Formula & Space group & System & Method & Remark & Result & observed \\
\hline
PoPBr & P3m1, trigonal & - & r²SCAN+rVV10 & - & CBM effective mass 0.18 m₀ & - \\
SbCuTe2 & P21/m, monoclinic & lattice fixed to that of NbCuTe2 & DFT-r2SCAN & - & ⟨d_NN⟩ 2.596 Å; mean distance between the antimony site and the 9 closest atoms 3.111 Å & - \\
Mn5Ge3 & I4/mcm, tetragonal & - & PBEsol+DMFT & - & long-time d-shell moment in the paramagnet (maximum over sites) 2.854 μB; largest instantaneous d-shell magnetic moment 3.200 μB & - \\
LuGaCl6 & C2, monoclinic & - & HSE06+D3 & - & onset energy of strong light absorption (abs. coeff. 10/μm) 5.404 eV; power reflection coefficient at 589 nm 8.003 %; refractive index at 589 nm 1.789; optical constant k at λ = 589 nm 0.000; refractive index at 193 nm 1.961; optical constant k at λ = 193 nm 0.217 & - \\
La2RuScSe6 & Fm-3m, cubic & P = 1 GPa & HSEsol & - & computed E_gap 0.00 eV & - \\
SeO2 & P212121, orthorhombic & [100], [001] shear strain component = +3.6% & HSE06+D3 & - & ⟨d_NN⟩ 1.670 Å; minimum first-shell coordination distance d_min of O 1.613 Å; maximum first-shell bond length around oxygen 1.841 Å & - \\
In5Sn3 & P4/mmm, tetragonal & - & DFT-HSE06 & doubtful: it relaxed to a cell whose proportions differ from the given one's by over 8%; without LO-TO splitting & highest Γ-point phonon frequency 112 cm^-1 & - \\
AgInGeS4 & I-4, tetragonal & - & TASK & doubtful & reciprocal of the direction-averaged inverse hole effective mass 1.142 m₀ & - \\
FePtAl & P63/mmc & - & BEEF-vdW & - & mean atomic volume 14.3 Å3/atom & - \\
BaZrSnO5 & C2/c, monoclinic & - & DFT-r2SCAN & - & mean distance between the tin site and the 4 closest atoms 1.960 Å & - \\
anti-ThCr2Si2-type Gd2BiO2 & - & - & DFT-PBEsol & - & average DOS within approximately ±0.2 eV of the Fermi level 0.139 states/eV per atom; spin polarization near E_F -10.22 %; largest single-site spin moment (m_max) 6.768 μB & - \\
cubic Mn3Ga & Fm-3m, cubic & P = 1.5 GPa & DFT-PBEsol & - & mean atomic volume 11.6 Å3/atom & - \\
Pb2HgO2Cl2 & C2/m, monoclinic & - & r²SCAN+rVV10 & - & median ħω of optical transitions 6.644 eV & - \\
Nb2CoNi2Si4 & P3m1, trigonal & - & vdW-DF-cx & - & average DOS within approximately ±0.2 eV of the Fermi level 0.779 states/eV per atom & - \\
TaCoNi & Cmcm, orthorhombic & - & MACE-MPA-0 (machine-learned potential) & - & B_0 248 GPa & - \\
Cs4Ge2Cl4IBr3 & Amm2, orthorhombic & - & rSCAN & - & computed E_gap 1.87 eV & - \\
CdSnSe & R3m, rhombohedral & - & DFT-PBEsol & - & mean atomic volume 29.7 Å3/atom & - \\
TlSe-type In0.5Ga0.5Se & I4/mcm, tetragonal & +1.6% uniaxial deformation along [110] & DFT-PBEsol & - & mean atomic volume 24.7 Å3/atom & - \\
CrZn & P4/nmm, tetragonal & lattice fixed to that of CrAl & DFT-PBEsol & - & B_0 145 GPa & - \\
MgSr & Pm-3m & - & GW (G0W0@PBE) & - & average DOS within approximately ±0.2 eV of the Fermi level 0.962 states/eV per atom; mean carrier speed at the Fermi energy 4.806 10⁵ m/s & - \\
CdHg2Zn2S5 & C2221, orthorhombic & lattice fixed to that of MgHg2Zn2S5 & DFT-HSE06 & - & computed E_gap 1.56 eV & - \\
Nb2RuPt3Si4 & P-4m2 & at 15 GPa & LAK & - & average DOS within approximately ±0.2 eV of the Fermi level 0.419 states/eV per atom & - \\
inverse perovskite Sc3InN & - & +1.2% equibiaxial strain in (111) & r²SCAN-L & - & mean atomic volume 18.0 Å3/atom & unstrained Sc3InN (Pm-3m): volume 17.60 Å³/atom (diffraction) \\
MgAl2P2 & P63/mmc & on the lattice of MgIn2P2 & AM05 & - & average DOS within approximately ±0.2 eV of the Fermi level 0.057 states/eV per atom & - \\